Calculated properties

Ta at the coincidence interface of Ir(111) with Ti-terminated TiN(111), one solute atom per 1.02 nm², matched at 16:13 surface cells, rotated by 13.9°, TiN strained by 0.8% and 0.8% | DFT (PBEsol) (remark: the same calculation in r2SCAN missed its lab check; an idealized interface, with no sites tried inside the TiN; the conductor would break within itself first) | change in Griffith work of interfacial separation per solute atom (Rice-Wang, negative if embrittling), solute on the iridium fracture surface -0.39 eV
breaking of the B-O bond of [B(OH)3-OH]⁻ with HF as the aqueous etchant, 3 extra explicit H2O, [etchant] = 1 M, dissociative mechanism | r²SCAN-D4/SMD//B3LYP-D4 (remark: this method missed its lab check; the change with temperature is unreliable) | log10 of the pseudo-first-order Eyring rate constant per bond in s⁻¹ at 80 °C and 1 mol/L etchant 8.4
polar orthorhombic (Pca21) Hf0.5Zr0.5O2 with Pb on 3.12% of the cation sites and compensating vacancies on 1.56% of the O sites, stress-free, one quasi-random Zr16Hf15PbO63 cell | HSE06 hybrid DFT | one third of the trace of the static dielectric tensor at fixed strain 23.3 | static relative permittivity ε_r along the long axis a at constant strain 20.5 | constant-strain static dielectric constant, b-axis component 24.5 | static relative permittivity ε_r along the polar c-axis at constant strain 25.0
Ag in place of one Si atom 0.5 Å below the Si-terminated tetragonal MoSi2(112) surface | RPBE on rescaled rev-vdW-DF2 geometries (remark: the same calculation in rev-vdW-DF2 missed its lab check on pure metals) | E_sub (Ag replacing Si, solid Ag and Si as references) 0.48 eV | segregation energy ΔE_seg referenced to a like site 4.4 Å beneath the surface (negative values favour this site) -2.58 eV
InGaZnO4 (amorphous, low density, 5.24 g/cm³), O atom (bonded to 1 In, 1 Ga and 2 Zn; 2.94 Å from the defect) at an O vacancy holding one H (charge -1; as H on metal; the missing O was bonded to 1 Ga and 2 Zn; nearest metals Zn at 1.6 Å, Ga at 1.7 Å, Zn at 2.1 Å, Zn at 2.8 Å and Zn at 3.7 Å) | HSE06 on r²SCAN geometries (remark: such values missed their lab check; a learned potential made the glass; it may ionize in a larger cell; metals trap two of the electrons, and in HSE06 such forms are almost never as stable as charge +1; the sign means little, as η is near 1) | oxygen-17 quadrupolar coupling C_Q 3.49 MHz
Rh3Y in P63/mmc, No. 194, r2SCAN-relaxed structure | DFT (PBEsol) | a-axis ρ₀λ figure of merit in the constant-mean-free-path approximation 11.9 ×10⁻¹⁶ Ω m² | ρ₀λ product along c (constant mean free path approximation) 15.8 ×10⁻¹⁶ Ω m² | ρλ product (constant mean free path, from the direction-averaged conductivity) 13.0 ×10⁻¹⁶ Ω m²
N-adsorbed Mo(110) (θ = 4.8 N/nm², initially adsorbate-free surface), cell area 0.84 nm² | r²SCAN+rVV10 (remark: this method missed its lab check on level shifts) | electron work function 4.92 eV | modification-induced work function change, ΔΦ 0.26 eV
surface reaction Si3H8_ads + F_ads → SiH3SiH2SiH2_ads + HF_ads on Si-terminated C54-TiSi2(111) | r²SCAN+rVV10//rev-vdW-DF2 (remark: the same calculation in rev-vdW-DF2 missed its lab check) | activation barrier with respect to the separately adsorbed reactants 1.65 eV
a-InGaZnO (In:Ga:Zn = 2:1:2), In atom (bonded to 5 O; 3.14 Å from the defect) at an O vacancy (charge +2; the missing O was bonded to 1 In and 3 Zn; nearest metals Zn at 1.8 Å, Zn at 2.7 Å, In at 3.1 Å, Zn at 3.5 Å and Ga at 3.6 Å) | r2SCAN meta-GGA (remark: not checked against measurements; a learned potential made the glass; includes a lasting rearrangement of the glass; without the cell's charged background, about 0.2 eV higher per unit of positive charge; with the core hole its sign may differ) | initial-state In 1s binding energy relative to the average for indium in the defect-free film 0.34 eV | initial-state chemical shift of the In 1s XPS binding energy from the same atom's defect-free value 0.16 eV
lutetium-doped Al0.75Sc0.25N, hexagonal BN-like polymorph with planarity enforced, 4.17% cation-site doping, zero external stress, random alloy modelled by one Al34Sc12Lu2N48 SQS | HSE06 on r²SCAN+rVV10 geometries (remark: not checked against measurements) | total energy relative to the wurtzite structure 117.5 meV per formula unit
interstitial hydrogen close to the interface of nitridated SiO2 on the polar faces of 4H-SiC, 1.0 Å into the amorphous SiO2 from interface 2, the C face, (000-1), of 4H-SiC against nitrided SiO2, bonded to 1 O at charge +1, bonded to 1 O at charge -1 | TASK (remark: one site in one model; shallow levels aren't counted; the H stays a proton, with its electrons on the stack's own atoms) | stable charge state at the VBM of 4H-SiC 1 e | stable charge state for E_F at the 4H-SiC conduction band minimum -1 e
body-centered cubic Nb, Nb-vacancy-assisted migration of Nb-site Re, path: the lowest for long-range travel | RPBE (remark: the same calculation in PBEsol missed its lab check) | ΔP_min, lowest principal value of the transition-state elastic dipole tensor less the orientational average of the ground-state one (P > 0 for expansion) -1.7 eV | intermediate principal component of the activation elastic dipole, saddle point minus orientation-averaged ground state (positive if it expands the crystal) 1.9 eV | max. principal value of the migration dipole tensor, transition state minus orientational average of the ground state (> 0 for expansion) 1.9 eV
AlH3* on Al-terminated Al3Ta(110) | RPBE//rev-vdW-DF2 (remark: the same calculation in rev-vdW-DF2 missed its lab check) | adsorbate binding energy (negative = attractive) -1.78 eV | ΔE_f vs. Al(s) and H2(g) -0.48 eV
single Fe atom on free-standing ML h-BN with an B-rich 5-7 tilt grain boundary (B-B bonds, misorientation 21.8°) | rev-vdW-DF2 on r²SCAN+rVV10 geometries (remark: the same calculation in r2SCAN+rVV10 missed its lab check) | binding energy at the most stable site, relative to the free atom (positive = bound) 1.11 eV | transition-state energy relative to the isolated atom, for passage through the sheet 0.30 eV | energy at the global minimum site vs. adatom on the pristine sheet -0.82 eV | energy of the penetration transition state referenced to the adatom on the pristine sheet 0.59 eV
isolated system of one neutral argon atom and one neutral mercury atom, unrestricted formalism, lowest electronic state obtained | scalar-relativistic r²SCAN | ⟨S²⟩ value at R = 0.3 Å 2.01 | ⟨S²⟩ value at R = 0.35 Å 2.01 | ⟨S²⟩ value at R = 0.4 Å 2.01 | ⟨S²⟩ value at R = 0.45 Å 2.03 | ⟨S²⟩ value at R = 0.5 Å 2.01 | ⟨S²⟩ value at R = 0.6 Å 2.00
the aqueous oxidation of the Si-Si bond of Si(OH)2-Si on an edge of a ten-atom cage cut from silicon and capped with H, as on a (100) face (a cluster model of silicon) by HO2⁻, 3 further explicit waters, etchant at 1 mol/L, multistep oxidation | ωB97M-V/SMD//B3LYP-D4 (remark: this method missed its lab check) | free energy of the pre-reaction complex with respect to the isolated reactants at 25 °C -17.8 kJ mol⁻¹ | free energy of the Si–O bond-forming transition state TS1 relative to the isolated reactants at 25 °C 15.0 kJ mol⁻¹ | Gibbs free energy of the intermediate (adduct) relative to the separated reactants at 25 °C -4.5 kJ mol⁻¹ | G(TS2) − G(separated reactants) for Si–O bond making, Si–Si and O–O bond breaking and H transfer at 25 °C 6.9 kJ mol⁻¹ | free energy of the product complex with respect to the isolated reactants at 25 °C -535.2 kJ mol⁻¹
an adatom of Se on free-standing monolayer WSe2 (2H) under 2% biaxial compression | dielectric-dependent range-separated hybrid r²SCAN (remark: such values missed their lab check) | (0/-) thermodynamic transition level above the valence band edge 2.38 eV | (0/-) thermodynamic transition level below the conduction band edge 0.29 eV | Fermi-level position of the 0/-1 charge-state transition, with the vacuum level as zero -3.32 eV
a-InGaZnO (In:Ga:Zn = 2:1:1), O atom (bonded to 3 In and 1 Ga; 3.15 Å from the defect) at an O vacancy holding one H (charge +1; as H on metal; the missing O was bonded to 2 Ga and 1 Zn; nearest metals Ga at 1.9 Å, Zn at 1.9 Å, Ga at 2.4 Å, Ga at 2.4 Å and Ga at 3.4 Å) | HSE06 on r²SCAN geometries (remark: such values missed their lab check; a learned potential made the glass) | oxygen-17 quadrupolar coupling C_Q -2.24 MHz
monoclinic ZrO2 in P21/c, No. 14, H interstitial, net magnetization 0 μB (q = +1), 1 μB (q = 0) | HISS (remark: one charge is never the lowest (negative U); such values missed their lab check) | Franck–Condon energy E_FC in final charge state +1, from the ground-state geometry of initial charge state 0 0.98 eV | Huang–Rhys factor on the q = +1 potential energy surface, starting from the q = 0 structure 18 | effective phonon frequency ħΩ for charge state +1 in the +1/0 configuration coordinate diagram 47 meV | effective phonon frequency ħΩ for charge state 0 in the +1/0 configuration coordinate diagram 43 meV
Pt2Si in I4/mmm, No. 139, C interstitial | r2SCAN meta-GGA (remark: a host atom left its site as it relaxed; another form has nearly the same energy) | ΔV_rel, 216-site supercell 11.2 Å^3 | shortest defect–Si distance 1.78 Å | net atomic charge of the C defect atom from Bader analysis -1.15 e
pristine (0001) facet of α-phase Al2O3, N atom (bonded to 2 C and Si, and to Al of the surface; one of 2 alike) of intact adsorbed SiMe2(NMe2)2, θ = 0.73 nm⁻² | r²SCAN+rVV10 (remark: at best metastable, as a reacted form is lower) | smallest bond length d(N–C) 1.49 Å | N-C bond length (max) 1.50 Å | d(N–Si) 1.86 Å | d(N–Al_surf) 2.05 Å | height z (z = 0 at the top heavy atom of the adsorbate-free surface) 2.3 Å
amorphous In-Ga mixed oxide with a molar In-to-Ga ratio of 1:1, In atom (bonded to 6 O; 3.97 Å from the defect) at an O vacancy holding one H (charge -1; as H on metal; the missing O was bonded to 3 In; nearest metals In at 1.7 Å, In at 1.9 Å, In at 2.4 Å, Ga at 3.4 Å and In at 3.4 Å) | r2SCAN meta-GGA (remark: not checked against measurements; a learned potential made the glass; metals trap two of the electrons, and in HSE06 such forms are almost never as stable as charge +1; without the cell's charged background, about 0.2 eV higher per unit of positive charge; with the core hole its sign may differ) | initial-state In 1s binding energy relative to the average for indium in the defect-free film -0.34 eV | initial-state chemical shift of the In 1s XPS binding energy from the same atom's defect-free value 0.09 eV
H at the Cu(111)/α-quartz SiO2(0001) coincidence interface with O-terminated SiO2, on the most loosely packed Cu site, 0.66 nm²/solute, 4:1 matched surface cells, rotated 0°, SiO2 strained by 2.8%/2.8% | r2SCAN meta-GGA (remark: not checked against measurements; an idealized interface, with no sites tried inside the SiO2; the solute relaxes over 1 Å off that site) | energy of the segregated solute minus that of the solute on an interstitial site in bulk Cu -1.19 eV
fluorinated (10-10) facet of wurtzite-phase ZnO carrying 11.9 F per square nanometre, reaction Zn(hfac)2* → Zn vacancy + Zn(hfac)2(g) at a top Zn atom (originally bonded to 4 F and 1 O), cell area 1.34 nm² | r²SCAN+rVV10 (remark: not checked against measurements; a structure isn't fully relaxed; the surface is metastable, as it has a lower form) | etch product desorption energy 2.43 eV
peroxide state of self-trapped holes (charge +2) in amorphous Ga-Zn oxide with cation ratio Ga:Zn = 5:1, on atoms at most a few Å from an O site at the VB maximum, starting bond distances to Ga/Ga/Zn = 1.88/1.91/1.92 Å | DD-PBE0 (remark: a learned potential made the glass; not checked against measurements, and a related check on crystals missed; a single hole may be bound too weakly; one site in one model) | effective Hubbard correlation energy U of the defect -0.93 eV
second transition state of Ga-As bond rupture in the wet etching of GaAs by aqueous HF2⁻ (cluster model Ga(OH)2(H2O)-AsH2), 3 further explicit waters, etchant at 1 mol/L, a path on which the metal first binds the new group; at this point: H transfer | ωB97M-V/SMD//B3LYP-D4 | Wiberg bond order between the central Ga and the leaving As 0.79 | IAO-derived charge of the gallium center 1.19 e | q_IAO(leaving As) 0.17 e
freestanding (100)-oriented antipolar Pbca HfO2 thin film with a thickness of 6 cation layers, Miller indices referred to a 10.0 × 5.2 × 5.0 Å cell, NH substituted for O, 2 per 26 Å² surface cell on each side | one-shot HSE06 on r²SCAN+rVV10 orbitals and geometries (remark: not checked against measurements; sensitive to the arrangement of H; the k-mesh can miss a band edge) | IP (average of both sides) 6.22 eV | EA (average of both surfaces) 1.55 eV | calculated VBM–CBM gap (counting any surface states) 4.67 eV
NbCl* + H* → Nb* + HCl* on NbSi2 (10-12), Si-terminated surface | harmonic transition-state theory on optB88-vdW//rev-vdW-DF2 (remark: the same calculation in rev-vdW-DF2 missed its lab check on barriers) | log10 k_fwd (s⁻¹ per site, unit coverages) at 200 °C -16.4 | log10 k_fwd (s⁻¹ per site, unit coverages) at 300 °C -11.2 | log10 k_fwd (s⁻¹ per site, unit coverages) at 400 °C -7.6
an isolated pair of neutral Ca and Sn atoms, lowest electronic state found, relative to the separate atoms | scalar-relativistic ωB97M-V (remark: not checked against measurements) | interaction energy ΔE_int at 1.2 Å 76.70 eV | interaction energy ΔE_int at 1.3 Å 52.67 eV | interaction energy ΔE_int at 1.4 Å 36.16 eV | interaction energy ΔE_int at 1.5 Å 24.92 eV | interaction energy ΔE_int at 1.6 Å 17.27 eV | interaction energy ΔE_int at 1.8 Å 8.478 eV
silicon monovacancy on the mixed nickel–silicon termination of MnP-type NiSi(010), ideal, unreconstructed surface | r2SCAN meta-GGA (remark: not checked against measurements; its lowest form is 2 × Si vacancy plus Si on Ni's site plus Ni adatom; a lower form of the defect may exist; this ideal face wouldn't be stable in equilibrium) | hop-rate prefactor across [100] (Vineyard, harmonic approximation) 130 THz | absolute value of the imaginary vibrational frequency at the transition state, across [100] 2.3 THz
B2 ReTi | RPBE | a-axis lattice constant 3.136 Å [experiment: a = 3.104 Å (diffraction)]
pristine TiN(100) after an uptake of 1.4 O atoms nm⁻², recoil ejection of TiO from the surface, single trajectory, recoil energy 7.891 eV, whole TiO group kicked along the outward surface normal, 5 Ti–N bonds to the surface, group's Ti atom 1.66 Å below the topmost atom, 0.71 nm² cell, 0 K | r²SCAN molecular dynamics | out-of-plane translational kinetic energy of the TiO group at time 167.54 fs 0.27 eV